DFT results

compound & space group & case & experiment & theory & remark & result \\
\hline
Ga$_{5}$As$_{2}$Sb$_{3}$ & Imm2 & - & - & PET-OMAD-S (machine-learned potential) & - & orientation-averaged phonon thermal conductivity at 300 K 15.81 W/(m K); κ$_{l}$,avg (300 K, no isotope scattering) 16.03 W/(m K) \\
In$_{3}$AlP$_{4}$ & I$\bar{4}$2m & in the In$_{3}$AlAs$_{4}$ lattice & In3AlP4 (alloy, P63mc): band gap = 2.05 eV (nanostructure, 300 K, cathodoluminescence) & PBEsol & - & theoretical direct band gap 0.522 eV \\
LiCa2PSe & P4/mmm & -4.5% biaxial strain in the (001) plane & - & r2SCAN & - & lowest Γ-point phonon frequency excluding acoustic modes (imaginary reported as negative) -85.64 cm^-1; ε$_{∞}$ (isotropic average) 6.185; directionally averaged long-wavelength refractive index 2.487 \\
Mg$_{2}$Y$_{3}$Li & P4/mmm & - & - & rMS-RPBEl & - & volume per atom 28 A^3/atom \\
In$_{2}$TeSe & P$\bar{6}$m2 & - & - & DD-RSH-CAM & - & theoretical direct band gap 0.876 eV \\
C$_{2}$F$_{6}$O$_{3}$ & P$\bar{1}$ & - & - & r2SCAN+D3(BJ) & - & longest O–X distance (X = first-shell neighbor) 1.430 Å \\
MgO & P3m1 & - & MgO (phase not stated): band gap = 7.8 eV (bulk value, approximate) & r2SCAN & - & theoretical energy band gap 4.3 eV \\
NbRh$_{2}$Cu & Fm$\bar{3}$m & - & - & HSE06 & without LO-TO splitting & highest-frequency Γ mode without LO–TO splitting 214 cm^-1 \\